Calculated properties

cubic Co-Ti compound CoTi₂ (No. 225) by MACE-MPA-0 (machine-learned potential) => cell volume per atom 15.9 Å³/atom [experiment: CoTi2 (Fd-3m): volume 12.70 Å³/atom (diffraction)]